Simulation summary

- hexagonal PbGaTi6 (space group P-6m2, no. 187), +3% uniaxial strain along [11-20], other dimensions held: DFT-r2SCAN (remark: doubtful) electronic DOS in a window of about ±0.2 eV centered on the Fermi energy 0.790 states/eV per atom
- hexagonal BaVSe3 (space group P63/mmc), -1% biaxial strain in the (0001) plane: DFT-PBE lattice parameter along the a axis 6.942 Å, c-axis length 6.025 Å, crystal density 5.617 g/cm^3, mean nearest-neighbour distance 2.707 Å, minimum first-shell distance around V 2.516 Å, maximum first-shell bond length around vanadium 2.516 Å [measured: unstrained BaVSe3 (P63/mmc): a = 6.999, c = 5.862 Å (295 K)]
- Nb3Co20C6 (space group Fm-3m): DFT-PBE net magnetic moment μ 0.4 Bohr magnetons per atom
- AgO (space group P42/mmc), +0.75% biaxial strain in the (001) plane: DFT (LDA) electronic DOS in a window of about ±0.2 eV centered on the Fermi energy 0.434 states/eV per atom, Fermi-surface average of vF 3.663 10⁵ m/s, strain energy per atom 0.381 meV atom⁻¹, average in-plane stress (tensile positive) 0.748 GPa
- hexagonal indium(II) sulfide (space group P6_3/mmc, no. 194): GW (G0W0 from PBE) theoretical VBM–CBM gap 1.5 eV [measured: InS (Pnnm): band gap = 1.9 eV (single crystal, 300 K, optical measurements)]
- moly disulfide, ultrathin sheet: DFT-PBE mean nearest-neighbour distance 2.412 Å, height difference Δz between the highest and lowest atoms 3.125 Å, lattice parameter along the a axis 3.183 Å, ⟨dNN⟩ (S site, 3-fold coordination) 2.412 Å
- β-elemental tin, +2% biaxial strain in the (001) plane: DFT-PBE average volume per atom 29 A^3/atom [measured: unstrained Sn (I41/amd): volume = 27.05 Å³/atom (diffraction)]
- monoclinic Zn2SiGeN4 (space group Pc, no. 7), +2% biaxial strain in the (001) plane: MACE-MPA-0 (machine-learned potential) strain energy per atom 9.609 meV atom⁻¹, average in-plane stress (tensile positive) 6.775 GPa
- tetragonal WAlGaO6 (space group P-42_1m, no. 113), +1% biaxial strain in the (001) plane: DFT-PBE average volume per atom 10 A^3/atom
- KF (space group Fm-3m): DFT-PBE average volume per atom 20 A^3/atom [measured: volume = 19.11 Å³/atom (diffraction)]
- cubic perovskite barium metastannate, on the lattice of PbSnO3: DFT-PBE bulk modulus B 161 GPa [measured: unstrained BaSnO3 (cubic, Pm-3m): bulk modulus = 146 GPa (ceramic)]
- aluminium nitride, ultrathin sheet: DFT-HSE06 electron affinity χ 2.1 eV